DFT results

According to RPBE, MnNiP (P-62m) (+1.5% biaxial strain in the (0001) plane) has a density of states N(E) averaged over approximately E_F ± 0.2 eV of 0.639 states/eV per atom, a degree of spin polarisation around E_F of -69.07 % and a largest on-site spin moment of 2.270 μB.

At the SCAN level, tetragonal ZrPdAuIn (P4mm) shows a density of states N(E) averaged over approximately E_F ± 0.2 eV of 0.347 states/eV per atom and an avg. Fermi velocity v_F of 6.647 10⁵ m/s.

According to PBEsol, rhombohedral AgCu2Sn (R3m) has a density of states N(E) averaged over approximately E_F ± 0.2 eV of 0.221 states/eV per atom.

At the PBE level, Au2PdNiSi4 (Pm) shows a density of states N(E) averaged over approximately E_F ± 0.2 eV of 0.368 states/eV per atom.

At the SCAN level, orthorhombic TaNbN2 (Pmm2) (P = 6 GPa) shows a density of states N(E) averaged over approximately E_F ± 0.2 eV of 0.048 states/eV per atom.

At the PBEsol level, monoclinic Cu4Al3 (C2/m) (under biaxial strain of +1% in the (001) plane) shows a density of states N(E) averaged over approximately E_F ± 0.2 eV of 0.264 states/eV per atom, an E_strain of 0.890 meV per atom and a mean in-plane stress (negative in compression) of 1.248 GPa.

At the vdW-DF-C09 level, HfMoCl6 (P312) (at 3 GPa) shows a density of states N(E) averaged over approximately E_F ± 0.2 eV of 0.421 states/eV per atom, a degree of spin polarisation around E_F of -99.75 % and a largest on-site spin moment of 1.505 μB.

At the PBEsol level, tetragonal YPt2SnP (P4/nmm) shows a density of states N(E) averaged over approximately E_F ± 0.2 eV of 0.419 states/eV per atom.

At the PBEsol level, C15 CaPd2 (P = 6 GPa) shows a density of states N(E) averaged over approximately E_F ± 0.2 eV of 0.568 states/eV per atom.

At the PBEsol level, tetragonal ReMoO6 (P4/mmm) (under biaxial strain of +0.8% in the (001) plane) shows a density of states N(E) averaged over approximately E_F ± 0.2 eV of 0.162 states/eV per atom and a mean in-plane stress (negative in compression) of 5.069 GPa.

According to rSCAN, cubic CuAl2 (Fm-3m) (in the PtAl2 lattice) has a density of states N(E) averaged over approximately E_F ± 0.2 eV of 0.281 states/eV per atom and an avg. Fermi velocity v_F of 11.69 10⁵ m/s.

According to r2SCAN, B1 HfN has a density of states N(E) averaged over approximately E_F ± 0.2 eV of 0.293 states/eV per atom, an avg. Fermi velocity v_F of 11.22 10⁵ m/s, a G_H of 168.6 GPa, a Young's modulus (Voigt–Reuss–Hill average) of 424.1 GPa, an elastic tensor component C11 of 630.5 GPa and an elastic tensor component C12 of 123.0 GPa. In the lab, it shows a shear modulus of 141 GPa (isotropic average), a Young's modulus of 411 GPa (rock salt), a C11 of 679 GPa (rock salt) and a C12 of 119 GPa (295 K, neutron scattering).

At the LDA level, hexagonal Li2SeO (P63mc) shows a density of states N(E) averaged over approximately E_F ± 0.2 eV of 0.236 states/eV per atom.

At the LDA level, CsCl-type NiIn shows a density of states N(E) averaged over approximately E_F ± 0.2 eV of 0.473 states/eV per atom and an avg. Fermi velocity v_F of 7.074 10⁵ m/s.

At the PBE level, RuPdGe (P4/nmm) (+3% biaxial strain in the (001) plane, other dimensions held) shows a density of states N(E) averaged over approximately E_F ± 0.2 eV of 1.217 states/eV per atom, a degree of spin polarisation around E_F of -8.73 %, a largest on-site spin moment of 0.498 μB, an E_strain of 23.51 meV per atom and a mean in-plane stress (negative in compression) of 7.661 GPa.

At the vdW-DF level, tetragonal In2AsN (P-4m2) (under biaxial strain of -2% in the (001) plane) (remark: doubtful) shows a density of states N(E) averaged over approximately E_F ± 0.2 eV of 0.188 states/eV per atom.

According to PBE, orthorhombic Na3Sb (Pmm2) (remark: doubtful) has a density of states N(E) averaged over approximately E_F ± 0.2 eV of 0.228 states/eV per atom and an avg. Fermi velocity v_F of 6.581 10⁵ m/s.

According to PBEsol, WMoSi4 (Cmmm) has a density of states N(E) averaged over approximately E_F ± 0.2 eV of 0.083 states/eV per atom.

At the PBEsol level, tetragonal MoVN2 (P4/mmm) (P = 2.5 GPa) shows a density of states N(E) averaged over approximately E_F ± 0.2 eV of 0.744 states/eV per atom.

According to r2SCAN, L12 Ni3Fe (P = 5 GPa) has a density of states N(E) averaged over approximately E_F ± 0.2 eV of 0.589 states/eV per atom, an avg. Fermi velocity v_F of 3.838 10⁵ m/s, a degree of spin polarisation around E_F of -57.23 % and a largest on-site spin moment of 3.142 μB. Measurements on Ni3Fe (Pm-3m) at ambient pressure find an ordered moment of 2.97 μB (for Fe, neutron diffraction).

According to LDA+SOC, CdI2-type NiTe2 has a density of states N(E) averaged over approximately E_F ± 0.2 eV of 0.540 states/eV per atom and an avg. Fermi velocity v_F of 5.735 10⁵ m/s.

According to LDA, rhombohedral TaNbP2 (R-3m) has a density of states N(E) averaged over approximately E_F ± 0.2 eV of 0.747 states/eV per atom.

At the PBEsol level, tetragonal TiAlN2 (P4/mmm) shows a density of states N(E) averaged over approximately E_F ± 0.2 eV of 0.253 states/eV per atom, an avg. Fermi velocity v_F of 6.696 10⁵ m/s, a G_H of 197.8 GPa, a Young's modulus (Voigt–Reuss–Hill average) of 478.2 GPa, an elastic tensor component C11 of 578.5 GPa and an elastic tensor component C12 of 103.1 GPa. In the lab, Ti0.5Al0.5N (alloy) shows a Young's modulus of 450 GPa (film, sputtered coating, approximate value, residual stress -1.5 GPa).

At the PBE level, hexagonal ScTi6V (P-6m2) shows a density of states N(E) averaged over approximately E_F ± 0.2 eV of 1.143 states/eV per atom.

According to LDA, Ti4TeS3 (P-6m2) (+4.5% shear strain between [1-100] and [11-20]) has a density of states N(E) averaged over approximately E_F ± 0.2 eV of 0.648 states/eV per atom.

According to WC, L12 PtCu3 (in the PtNi3 lattice) has a density of states N(E) averaged over approximately E_F ± 0.2 eV of 0.443 states/eV per atom.

At the PBE level, tetragonal La2CoO4 (I4/mmm) (+2% uniaxial strain along [100]) shows a density of states N(E) averaged over approximately E_F ± 0.2 eV of 0.423 states/eV per atom, a degree of spin polarisation around E_F of -66.20 % and a largest on-site spin moment of 1.786 μB. When unstrained La2CoO4 (phase not stated) is measured, the ordered moment is 2.9 μB (single crystal, for Co, same in both magnetic phases, not corrected for zero-point reduction, neutron diffraction).

At the LAK level, rhombohedral WMo4 (R-3m) shows a density of states N(E) averaged over approximately E_F ± 0.2 eV of 0.702 states/eV per atom.

At the revPBE level, tetragonal RuCu (P4/mmm) shows a density of states N(E) averaged over approximately E_F ± 0.2 eV of 1.469 states/eV per atom and an avg. Fermi velocity v_F of 3.531 10⁵ m/s.

At the LDA level, tetragonal Ti2TaAl3 (P4/mmm) shows a density of states N(E) averaged over approximately E_F ± 0.2 eV of 0.695 states/eV per atom.

At the PBE level, Ga3BSb4 (P3m1) (remark: doubtful) shows a density of states N(E) averaged over approximately E_F ± 0.2 eV of 0.058 states/eV per atom.

According to MS2, rhombohedral Fe2OTe (R-3m) (remark: not the ground state) has a density of states N(E) averaged over approximately E_F ± 0.2 eV of 0.789 states/eV per atom, an avg. Fermi velocity v_F of 2.972 10⁵ m/s, a degree of spin polarisation around E_F of -52.60 % and a largest on-site spin moment of 2.984 μB.